{"formula": "TiWCN", "sg": "P3m1", "case": "-1% uniaxial strain along [0001]", "xc": "PET-OMat-S (machine-learned potential)", "atomic volume [Å³ per atom]": 10.2}
{"formula": "strontium titanium oxide", "sg": "P4mm, no. 99", "case": "under 3 GPa pressure", "xc": "PBEsol", "atomic volume [Å³ per atom]": 11.6, "experimental value": "SrTiO3 (Pm-3m) at ambient pressure: volume 11.85 Å³/atom (diffraction)"}
{"formula": "WRuC", "sg": "R3m, no. 160", "xc": "optB88-vdW", "atomic volume [Å³ per atom]": 11.9}
{"formula": "GeSb2Se2Te2", "sg": "Imm2, no. 44", "case": "under 2 GPa pressure", "xc": "PBE", "atomic volume [Å³ per atom]": 29.4}
{"formula": "MgCu3S2Se2", "sg": "P3m1, no. 156", "xc": "LDA", "atomic volume [Å³ per atom]": 19.3}
{"formula": "ordered ScTe0.5Se0.5", "sg": "P3m1, no. 156", "case": "uniaxial strain ε = -1.5% along [1-100]", "xc": "PBE+D3(BJ)", "atomic volume [Å³ per atom]": 23.7}
{"formula": "Sr2HfSnO6", "sg": "C2/m", "case": "at 8 GPa", "xc": "PBEsol", "atomic volume [Å³ per atom]": 12.8}
{"formula": "ordered W0.25Mo0.75SSe", "sg": "P3m1, no. 156", "case": "-1% equibiaxial strain in (0001)", "xc": "MACE-MPA-0+D3(BJ) (machine-learned potential)", "atomic volume [Å³ per atom]": 18.7}
{"formula": "TiMoSi4", "sg": "Cmme, no. 67", "xc": "PBE", "atomic volume [Å³ per atom]": 13.9}
{"formula": "WSi3C4", "sg": "P3m1", "xc": "r2SCAN", "atomic volume [Å³ per atom]": 11.0}
{"formula": "LiRh2As", "sg": "Fm-3m, no. 225", "case": "under 6 GPa pressure", "xc": "PBEsol", "atomic volume [Å³ per atom]": 12.2}
{"formula": "rock-salt scandium monoarsenide", "sg": "Fm-3m, no. 225", "xc": "r2SCAN", "atomic volume [Å³ per atom]": 20.6, "experimental value": "volume 20.39 Å³/atom (diffraction)"}